Simulation summary

ZrTaC2 [P4/mmm], (110) surface, 9.2 Å film by GGA-PBEsol → work function 3.56 eV
TiCrO4 [Cmmm], (100) surface, 6.4 Å film by GGA-PBEsol → work function 6.12 eV
TlBiS2 [R-3m], (11-20) surface, 6.1 Å film by GGA-PBEsol → work function 4.19 eV
(112̄0)-oriented AlB2-type Al₂Th surface, 11.0 Å film by r²SCAN+rVV10 → work function 4.15 eV
PtNiGeSi [P4mm], (110) surface, 4.7 Å film by GGA-PBE → work function 4.76 eV
(100)-oriented tetragonal GaMnNi₂ surface [I4/mmm], 7.5 Å film by LDA → work function 4.80 eV
(001)-oriented cubic ErP surface [Fm3̄m], 5.6 Å film by GGA-PBEsol (remark: not the ground state) → work function 4.51 eV
PtNiTe2 [R3m], (11-20) surface, 7.8 Å film by LDA → work function 4.93 eV
(010)-oriented MnP-type PtGe surface, 7.4 Å film by revPBE → work function 4.50 eV
(0001)-oriented rhombohedral Mg surface [R3̄m], 13.0 Å film by LDA → work function 3.84 eV [experiment: Mg (hcp, P63/mmc): work function 3.84 eV ((0001) face)]
(100)-oriented tetragonal Al₄CuIr surface [I422], 9.1 Å film by LDA → work function 4.40 eV
SrAuSi3 [I4mm], (100) surface, 4.5 Å film by GGA-PBE → work function 4.00 eV